| Crystal | Symmetry | System | Method | Remark | Result | measured |
|---|---|---|---|---|---|---|
| MgSe2Zn | R3m, #160 | - | PET-OMAD-S (machine-learned potential) | - | lowest optical phonon at the zone centre (negative if imaginary) 49.06 cm⁻¹ | - |
| CCdFKO3 | P-6m2, #187 | - | r2SCAN+rVV10 | doubtful | hole mass (harmonic mean over directions) 5.768 m_e | - |
| NbO8Ti2W | Cm, #8 | - | LDA+U | - | theoretical band gap 0.0 eV | - |
| HfZrTi2N4 | F222 | - | r2SCAN | - | density of states within about 0.4 eV of the Fermi level 0.391 states/eV per atom | - |
| IrCo2Ni | P3m1 | +1% uniaxial strain along [1-100] | PBE | - | density of states within about 0.2 eV of the Fermi level 1.316 states/eV per atom; spin polarisation near the Fermi level -24.56 %; largest spin moment on one atom 1.745 μB; energy relative to the unstrained cell 1.151 meV/atom; uniaxial stress, positive in tension 3.056 GPa | - |
| CO2 | I-42d, #122 | - | PET-MAD-S 1.6+D3(BJ) (machine-learned potential) | - | volume 7 Å³ per atom | CO2 (Pa-3): volume 14.82 Å³/atom (150 K, diffraction) |
| trigonal Te | P3_121, #152 | - | SevenNet-0 (machine-learned potential) | doubtful: it relaxed to a cell whose proportions differ from the given one's by over 8% | volume 33 Å³ per atom | volume 34.00 Å³/atom (diffraction) |
| rock-salt CaS | Fm-3m | +1.2% biaxial strain in the (111) plane | GW (G₀W₀@PBE) | - | theoretical band gap 4.2 eV | unstrained CaS (Fm-3m): band gap 4.43 eV (roughly, an indirect gap between Γ and X, at an unstated temperature) |